Calculated properties

ordered Cd0.5Hg0.5S (R3m); DFT (PBEsol); softest optical mode frequency at q = 0 (negative if unstable): 30.72 cm^-1; κL perpendicular to c at 300 K: 2.656 W/m·K
SnCaAu2S3Te (Cm); DFT (r2SCAN); softest optical mode frequency at q = 0 (negative if unstable): 30.84 cm^-1
ordered AlP0.5As0.5 (P-4m2), +1.2% axial strain in the [001] direction; PET-MAD-S 1.6 (machine-learned potential); E_strained − E_unstrained: 0.806 meV per atom; uniaxial stress σ (positive in tension): 0.979 GPa
LiScNiSi (F-43m); DFT (PBEsol) (remark: without LO-TO splitting); highest-frequency Γ mode without LO–TO splitting: 465 cm^-1
galena (PbS) (Fm-3m), +2% biaxial strain in the (111) plane; DFT-LDA; softest optical mode frequency at q = 0 (negative if unstable): 57.72 cm^-1
ordered W0.5Mo0.5Te2 (R3m); DFT-LDA; heat of formation: -0.19 eV atom⁻¹
Sn3Mg5Se8 (R-3m); DFT (PBEsol); heat of formation: -0.90 eV atom⁻¹
IrTi3Nb2 (R-3m); DFT (PBEsol); DOS near EF (about ±0.2 eV): 0.966 states/eV per atom; VRH shear modulus G: 71.98 GPa; Hill-averaged Young's modulus: 190.6 GPa; elastic tensor component C11: 257.4 GPa; elastic tensor component C12: 103.3 GPa; elastic tensor component C13: 155.3 GPa
Zn4VTi (P4/mmm); MACE-MPA-0 (machine-learned potential); elastic tensor component C44: 95.62 GPa; Poisson's ratio (Hill): 0.310; longitudinal sound velocity vl (polycrystalline): 4.832 km/s; shear sound speed (polycrystalline): 2.538 km/s; θD from elastic constants: 347.5 K
PbSiO4 (P2/c); PBE0; calculated smallest direct gap: 3.095 eV
BeCaPH (P3m1); TASK; calculated smallest direct gap: 3.111 eV
PtCo3N (Pm-3m); PET-OMat-S (machine-learned potential); VRH shear modulus G: 104.0 GPa; Hill-averaged Young's modulus: 268.6 GPa; elastic tensor component C11: 364.2 GPa; elastic tensor component C12: 140.6 GPa; elastic tensor component C44: 98.99 GPa; Poisson's ratio (Hill): 0.292
stannite SnMnCu2S4 (I-42m); hybrid DFT (HSE06); calculated bandgap energy: 1.25 eV; vs measured: band gap 1.59 eV (stannite, direct)
YVO4 (I41/amd); DFT (r2SCAN); cell parameter a: 7.128 angstrom; lattice constant c: 6.285 angstrom; volumetric mass density: 4.240 g/cm3; average nearest-neighbor distance: 1.806 angstrom; vs measured: a = 7.123, c = 6.291 Å (zircon), density 4.23 g/cm³ (zircon, single crystal)
ZrGa2 (P6/mmm), +1.5% shear strain between [0001] and [11-20]; DFT (r2SCAN); DOS near EF (about ±0.2 eV): 0.168 states/eV per atom; E_strained − E_unstrained: 1.044 meV per atom; τ: 1.260 GPa
GaP (Cmc2_1); DFT (PBEsol); atomic volume: 20.1 Å3/atom; vs measured: GaP (F-43m): volume 20.24 Å³/atom (diffraction)